Computed values

When trigonal Ge3PbC4 in P3m1, No. 156 is calculated with GFN1-xTB (tight binding) (remark: doubtful: it relaxed to a cell whose proportions differ from the given one's by over 8%), the computed E_gap is 0.0 eV.
We ran HSE06@PBE on tetragonal lead zirconium hafnium oxide (Pb2ZrHfO6) in P4mm, No. 99 and found that its computed E_gap is 3.2 eV.
When cubic lithium chloride (LiCl) in F-43m, No. 216 is calculated with GW (G0W0 from PBEsol), the computed E_gap is 8.7 eV. As measured, LiCl (phase not stated) has a band gap of 9.4 eV (minimum gap).
We ran HSE06 hybrid DFT on Ba3HfTi2O9 in P4/mmm and found that its computed E_gap is 3.1 eV.
We ran DFT (PBE) on Ta2VC3 in I4/mmm (-0.75% biaxial strain in the (001) plane) and found that its computed E_gap is 0.0 eV.
We ran DFT (PBE) on hexagonal Rh-Co-Ag compound RhCo4Ag in P-6, No. 174 (+1.5% biaxial strain in the (10-10) plane) and found that its computed E_gap is 0.0 eV.
We ran HSEsol on cubic magnesium zinc aluminum oxide (MgZnAl4O8) in F-43m, No. 216 (+3.6% biaxial strain in the (001) plane) and found that its computed E_gap is 5.9 eV.
When trigonal InBNP in P3m1, No. 156 is calculated with r2SCAN+D3(BJ), the computed E_gap is 0.0 eV.
When tetragonal strontium lead titanium oxide (SrPbTi2O6) in I-42m, No. 121 (+3% uniaxial strain along [001]) is calculated with r2SCAN meta-GGA, the computed E_gap is 2.1 eV. Measurements on Pb0.5Sr0.5TiO3 (alloy) find an optical gap of 3.55 eV (film).
When La2MnSiO6 in P-1 is calculated with HSEsol (remark: not the ground state), the computed E_gap is 3.6 eV.
We ran HSE06@PBE on α-B2O3 and found that its computed E_gap is 8.5 eV. In the lab, B2O3 (P3121) shows a band gap of 9.0 eV (α, hexagonal).
When brizziite (NaSbO3) (+1.2% biaxial strain in the (0001) plane) is calculated with HSE06@PBE, the computed E_gap is 4.0 eV. Experiment gives unstrained NaSbO3 (ilmenite, R-3) a band gap of 3.6 eV.
We ran GW (G0W0 from PBE) on tetragonal yttrium scandium indium nitride (YSc2InN4) in I4/mmm, No. 139 and found that its computed E_gap is 1.6 eV.
We ran r2SCAN meta-GGA on cubic rubidium lithium antimonide (RbLi2Sb) in Fm-3m, No. 225 and found that its computed E_gap is 1.6 eV.
When trigonal potassium gold oxide (KAu3O2) in P-3m1, No. 164 (on the lattice of RbAu3O2) is calculated with DFT (PBE), the computed E_gap is 1.8 eV.
When 2H-MoTe2 in P63/mmc (+1.5% biaxial strain in the (0001) plane, other dimensions held) is calculated with DFT-LDA, the computed E_gap is 0.7 eV. When unstrained MoTe2 (P63/mmc) is measured, the band gap is 1.0 eV (single crystal, resistivity versus temperature).
When MgAgSb in F-43m (-1.2% biaxial strain in the (001) plane) is calculated with DFT-LDA, the computed E_gap is 0.0 eV. Experiment gives unstrained MgAgSb (I-4c2) a band gap of 0.16 eV (estimate from experiment).
When trigonal GeReSe4 in P3m1, No. 156 (at 1.5 GPa) is calculated with rev-vdW-DF2, the computed E_gap is 0.0 eV.
When trigonal titanium hafnium sulfide (TiHfS4) in P-3m1, No. 164 is calculated with PBE+D3(BJ) (remark: doubtful: the gap is so narrow that the bands may be crossed or inverted), the computed E_gap is 0.1 eV.
We ran DFT-LDA on tetragonal cadmium mercury bromide (CdHg3Br8) in P-42m, No. 111 (+2% biaxial strain in the (001) plane, other dimensions held) and found that its computed E_gap is 1.3 eV.
We ran PBE0 on trigonal HfSSe in P3m1, No. 156 (+3% biaxial strain in the (0001) plane) and found that its computed E_gap is 2.2 eV.
We ran r2SCAN meta-GGA on TaW in Cmmm (-4.5% uniaxial strain along [010]) and found that its computed E_gap is 0.0 eV.
When tetragonal lanthanum scandium aluminum oxide (La2ScAlO6) in I4/m, No. 87 (+3% biaxial strain in the (001) plane) is calculated with HSE06 hybrid DFT, the computed E_gap is 5.1 eV.
When orthorhombic lead zirconium titanium oxide (Pb3ZrTi2O9) in Pmm2, No. 25 is calculated with PBE0, the computed E_gap is 4.2 eV.
We ran DFT-LDA on trigonal titanium molybdenum chromium nitride (TiMo4Cr3N8) in P3m1, No. 156 (at 4 GPa) and found that its computed E_gap is 0.0 eV.
We ran DFT (PBE) on monoclinic yttrium niobium oxide (YNbO4) in P21, No. 4 and found that its computed E_gap is 2.6 eV. In experiments on YNbO4 (C2/c), the band gap is 4.1 eV (powder, absorption edge and luminescence excitation).
We ran r2SCAN+D3(BJ) on orthorhombic CsCdClI2 in Pmmm, No. 47 (-0.5% biaxial strain in the (010) plane) and found that its computed E_gap is 2.1 eV.
When monoclinic PtCo3Ge2Si2 in Pm, No. 6 (-2% uniaxial strain along [001]) is calculated with r2SCAN meta-GGA, the computed E_gap is 0.0 eV.
When hexagonal Na6SbBi in P-6m2, No. 187 is calculated with HSEsol, the computed E_gap is 0.5 eV.
We ran rev-vdW-DF2 on orthorhombic tungsten molybdenum telluride (WMo3Te8) in Pmm2, No. 25 (-1% uniaxial strain along [100]) and found that its computed E_gap is 0.7 eV.
We ran DFT-LDA on CaSi6 in Cmcm and found that its computed E_gap is 0.0 eV.
When In2GaP3 in P3m1 is calculated with HSE06 hybrid DFT, the computed E_gap is 1.4 eV.